Computed values

With hybrid DFT (HSE06), we obtain for the (110) surface of Pb5S3Se2 [I4/mmm] (9.0 Å film) a mean distance to the nearest neighbour of 2.914 Å, a distance between the film's outermost nuclei of 6.010 Å and a shortest distance between two atoms of 2.851 Å.
Calculations on the point defect v_P× (8-fold site) in monoclinic ordered Rb₁.₅K₀.₅CuP [Pm] (32-atom cell) with PBEsol0 yield a net spin moment of the cell of 1 μB and a largest spin moment on one atom of 0.035 μB.
With DFT (r2SCAN), we obtain for orthorhombic TiNb₃Co₄Cu₂ [Amm2] a density of states within about 0.4 eV of the Fermi level of 0.799 states/eV per atom.
Calculations on the (001) surface of CuCo2As2O8 [P-1] (18.7 Å film) with HISS yield an ionization potential of 8.98 eV.
Calculations on the point defect Naᵢ× in monoclinic Na₂TlAs [P2₁/m] (32-atom cell) with MS0 yield a theoretical gap between filled and empty levels of 0.000 eV.
Calculations on tetragonal KMg₄Sb₃ [P4/mmm] with hybrid DFT (HSE06) yield a theoretical widest gap near the Fermi level of 1.238 eV and a theoretical gap between filled and empty levels of 1.238 eV.
With TM, we obtain for K2Na2HgAs2 [R-3m] a theoretical band gap of 0.66 eV.
Calculations on a (101)-oriented tetragonal Sc₅RhGa₄ surface [P4/mmm] (12.9 Å film) with hybrid DFT (HSE06) yield a theoretical band gap of 0.00 eV.
Calculations on orthorhombic Sc₂CuAuGa₂ [Pmc2₁] with AM05 (remark: doubtful: it includes the strain energy of another functional's geometry) yield an energy of formation of -0.65 eV per atom.
With DFT (r2SCAN), we obtain for monoclinic FrCdI₃ [C2/m] a volume of 49.8 Å³ per atom.
Calculations on the point defect v_Y× in trigonal Y₂RhGa₆ [P-3] (27-atom cell) with hybrid DFT (HSE06) yield a density of states within about 0.4 eV of the Fermi level of 0.406 states/eV per atom.
Calculations on the point defect v_Pt× (next to 6 Pt, 5 Rh and 1 Ru) in monoclinic RuRh₂Pt₆ [C2/m] (36-atom cell, from the pure elements) with hybrid DFT (HSE06) (remark: doubtful: it includes the strain energy of another functional's geometry) yield a defect formation energy of 1.23 eV.
Calculations on tetragonal Au₄Ag [I4/m] with PET-MAD-S 1.6 (machine-learned potential) yield an energy of formation of -0.02 eV per atom.
Calculations on the point defect Nb_Ta (next to 3 S and 3 Se) in trigonal ordered HfTaS₀.₅Se₃.₅ [P3m1] (1 in 6) with DFT (r2SCAN) (remark: doubtful: it includes the strain energy of another functional's geometry) yield a substitution energy of -0.15 eV.
With hybrid DFT (HSE06), we obtain for trigonal ordered Sn₀.₀₆₂₅Ge₀.₈₇₅Si₀.₀₆₂₅ [P3m1] a theoretical gap between filled and empty levels of 0.039 eV.
Calculations on Ta substituting for Nb in Ba2FeNbO6 [P4/mmm] (1 in 4) with PBEsol+DMFT (remark: not the ground state) yield a largest lasting moment of a d shell in the paramagnet of 4.607 μB and a largest instantaneous moment of a d shell of 4.649 μB.
Calculations on a (11-20)-oriented rhombohedral ordered Sr₀.₅Ca₀.₅F surface [R-3m] (12.3 Å film) with DFT (PBEsol) yield a work function of 2.37 eV.
With HSE03, we obtain for a (110)-oriented cubic Ra₂SrPtO₆ surface [Fm-3m] (6.1 Å film) (remark: doubtful: it includes the strain energy of another functional's geometry) a surface energy of 0.74 J/m².
With r²SCAN+rVV10, we obtain for Ga substituting for Ge in Zr2TiGeO8 [I-4] (1 in 4) a substitution energy of 1.89 eV.
With optPBE-vdW, we obtain for the point defect v_Mg× (site 2 of 5) in tetragonal Mg₁₄AgIn [P4/mmm] (32-atom cell) a density of states within about 0.4 eV of the Fermi level of 0.444 states/eV per atom.
With DFT (r2SCAN), we obtain for AgInTe2 [P21] an energy of formation of -0.34 eV per atom. In experiments on AgInTe2 (I-42d), the formation enthalpy is -115 kJ/mol (at 298 K, by electromotive force measurements).
With DFT (LDA), we obtain for a (010)-oriented orthorhombic Ag₃GaAl₂ surface [Pmmn] (13.1 Å film) a density of states within about 0.2 eV of the Fermi level of 0.246 states/eV per atom.
With DFT (LDA), we obtain for tetragonal WO₃ [P4/nmm] an elastic constant C44 of 63.29 GPa, a Poisson's ratio (Hill average) of 0.288, a longitudinal speed of sound in a polycrystal of 7.040 km/s, a transverse speed of sound in a polycrystal of 3.843 km/s and an elastic Debye temperature of 534.4 K. Experiment gives WO3 (phase not stated) a Debye temperature of 380 K (1 to 55 K, calorimetric, heat capacity).
Calculations on the point defect Nb_In (site 2 of 2) in monoclinic InVO₄ [C2/m] (1 in 4) with DFT (PBEsol) yield a substitution energy of -1.96 eV.
With DFT (r2SCAN), we obtain for cubic CoPt₇ [Fm-3m] an energy of formation of -0.09 eV per atom.
Calculations on CaPb2Te3 [P-3m1] with PET-MAD-S 1.6 (machine-learned potential) yield a lowest optical phonon at the zone centre (negative if imaginary) of 42.53 cm⁻¹.
Calculations on the (010) surface of Ag2Cu3In [Cm] (9.1 Å film) with DFT (PBEsol) yield a work function of 4.28 eV.
Calculations on a (001)-oriented cubic NaReF₆ surface [Fm-3m] (4.2 Å film) with DFT (LDA) (remark: doubtful: it includes the strain energy of another functional's geometry) yield a surface energy of 0.24 J/m².
With DFT (LDA), we obtain for a (110)-oriented tetragonal Ir₄Co surface [I4/m] (12.6 Å film) (remark: doubtful) a work function of 5.47 eV.
With optB88-vdW, we obtain for the point defect Hf_Sb× in trigonal ordered Hf₀.₅Zr₀.₅Sb₀.₅As₀.₅ [P-3m1] (32-atom cell) a density of states within about 0.4 eV of the Fermi level of 0.508 states/eV per atom.
With DFT (r2SCAN), we obtain for a (11-20)-oriented hexagonal La₂AuZnSi₂ surface [P-6m2] (10.6 Å film) a theoretical band gap of 0.00 eV.
With DFT (PBEsol), we obtain for rhombohedral Na₂ScO₆I [R-3] an elastic Debye temperature of 564.2 K.